| formula | space group | system | measured | theory | remark | result |
|---|---|---|---|---|---|---|
| InTi₄NiSe₈ | F-43m | - | - | optB88-vdW | doubtful: it includes the strain energy of another functional's geometry | formation enthalpy -1.0 eV per atom |
| Li3NbS2Se2 | Cmm2 | -1.6% biaxial strain in the (100) plane | - | hybrid DFT (HSE06) | - | theoretical energy gap 3.4 eV |
| Pb₅CdS₃Te₃ | P3m1 | - | - | evGW0@r²SCAN | - | theoretical smallest direct gap 0.726 eV; optical transition energy (median) 2.849 eV |
| Hf6RhSn2 | P-62m | - | - | SevenNet-0 (machine-learned potential) | - | elastic stiffness coefficient c44 26.72 GPa; Hill-averaged Poisson ratio 0.444; isotropic aggregate VP 3.193 km/s; speed of sound (shear waves, polycrystal) 1.011 km/s; Debye characteristic temperature from elastic data 123.6 K |
| sillenite Bi₁₂ZrO₂₀ | - | - | - | DFT (r2SCAN) | - | volume 16 Å^3/atom |
| ScIn₂Ga₂N₅ | Immm | - | - | DFT (r2SCAN) | - | cell length a 3.142 Å; lattice parameter b 4.540 Å; cell parameter along the c axis 15.69 Å; volumetric mass density 7.186 g cm⁻³; mean nearest-neighbor separation 2.184 Å |
| Hf2SiNi4Ge4 | Immm | - | - | DFT-PBEsol | - | theoretical energy gap 0.0 eV |
| Pb₂H₃Cl | P-3m1 | on the lattice of Pb2H3Br | - | HSE06+BSE | - | binding energy Eb of the lowest-energy direct exciton 0.209 eV; lowest bright exciton energy 2.259 eV; optical absorption threshold at 10 per micron 2.071 eV |
| Pt₁₂Ag₃Sn | P4/mmm | - | - | DFT-PBEsol | - | volume 15 Å^3/atom |
| Pb2MnWO6 | C2/m | spins 120° spiral | - | LDA+U | - | highest spin moment of any atom 4.114 Bohr magnetons; energy relative to the solution from a ferromagnetic initial guess -11.87 meV per Mn atom |
| Co4PdMn | Cm | - | - | MACE-MPA-0 (machine-learned potential) | - | volume 12 Å^3/atom |
| PbGeAs2 | P-4m2 | - | - | DFT-PBEsol | - | volumetric mass density 6.164 g cm⁻³; mean nearest-neighbor separation 2.594 Å; cell length a 4.097 Å; cell parameter along the c axis 6.894 Å; ⟨dNN⟩ (Pb site, 4-fold coordination) 2.871 Å |
| Hf₃RhMn₂Al₃ | P-62m | - | - | DFT (r2SCAN) | - | speed of sound (shear waves, polycrystal) 2.191 km/s; Debye characteristic temperature from elastic data 285.9 K |
| Zr₂WTi₂C₅ | R-3m | at 8 GPa | - | DFT (r2SCAN) | - | volume 11 Å^3/atom |
| A15 V3Au | Pm-3n | +1% uniaxial strain along [110] | unstrained V3Au (Pm-3m): volume 15.57 Å³/atom (diffraction) | DFT-PBEsol | - | volume 14 Å^3/atom |
| MnFe₆Co | P4/mmm | +1.5% uniaxial strain along [001], other dimensions held | - | SevenNet-l3i5 (machine-learned potential) | - | strain energy per atom 0.776 meV per atom; tension-positive uniaxial stress 1.434 GPa |
| La₂CoCrO₆ | R-3 | - | - | BEEF-vdW | - | magnetic moment per atom 0.3 μ_B/atom |
| Ta₄CoNi₃Si₄ | Pmm2 | - | - | DFT-PBEsol | - | formation enthalpy -0.3 eV per atom |
| La₂Cd₂Ge | Cmcm | - | - | DFT-PBEsol | - | volume 27 Å^3/atom |
| Ti4Co3IrBi4 | P-43m | - | - | DFT (r2SCAN) | doubtful: two programs disagree under PBEsol | optical constant n at 589 nm 5.713 |
| Cs₂NbCl₄I₂ | I4/mmm | - | - | r²SCAN+SOC | - | formation enthalpy -1.7 eV per atom |
| SrSnZr2O6 | R3 | at 4 GPa | - | hybrid DFT (HSE06) | - | theoretical smallest direct gap 4.060 eV; hole eff. mass (directional harmonic avg.) 2.084 m₀ |
| CGa₄I₆O | R3m | at 1 GPa | - | r²SCAN+D3(BJ) | - | volume 33 Å^3/atom |
| wurtzite AlP | - | -2.25% biaxial strain in the (0001) plane | unstrained AlP (F-43m): band gap 2.45 eV (300 K, indirect absorption edge) | hybrid DFT (HSE06) | - | theoretical energy gap 2.6 eV |
| C₈H₂₀AuF₆N₄P | C2/m | at 2 GPa | - | r²SCAN+D3(BJ) | doubtful | hole eff. mass (directional harmonic avg.) 2.896 m₀ |
| RbMg₄Sb₃ | P4/mmm | - | - | PBEsol+D3(BJ) | - | electron effective mass m* 0.37 m₀ |
| TlSeS | P2₁/c | - | - | PET-MAD-S 1.6 (machine-learned potential) | without LO-TO splitting | highest optical phonon frequency at Γ 319 cm-1 |
| Sr₃LiPd₃ | Cmcm | +3.6% shear strain between [010] and [100] | - | DFT (r2SCAN) | - | mean nearest-neighbor separation 2.861 Å; shortest Sr–neighbor distance in the first coordination shell 3.060 Å; distance from Sr to its farthest first-shell neighbor 3.964 Å |
| Cr2Pt9Cu | P4/mmm | - | - | DFT-PBEsol | - | cell length a 3.852 Å; cell parameter along the c axis 11.55 Å; volumetric mass density 18.64 g cm⁻³; mean nearest-neighbor separation 2.707 Å |
| InGa₇Se₇S | P3m1 | - | - | DFT (LDA) | - | electron effective mass m* 0.11 m₀ |
| C₁₄H₂₄Si₂ | C2/m | at 1.5 GPa | C14H24Si2 (C2/m): a = 14.083, b = 10.649, c = 5.723 Å (single crystal, 173 K, single-crystal X-ray diffraction, on the paper's own axes) | HSE06+D3 | - | cell length a 13.43 Å; lattice parameter b 10.16 Å; cell parameter along the c axis 5.380 Å; volumetric mass density 1.177 g cm⁻³; mean nearest-neighbor separation 1.131 Å; shortest C–neighbor distance in the first coordination shell 1.081 Å |
| ramsdellite TiO₂ | - | -1% biaxial strain in the (100) plane | - | DFT-PBEsol | - | strain energy per atom 1.774 meV per atom; half-trace of the in-plane stress tensor (compression negative) -2.388 GPa |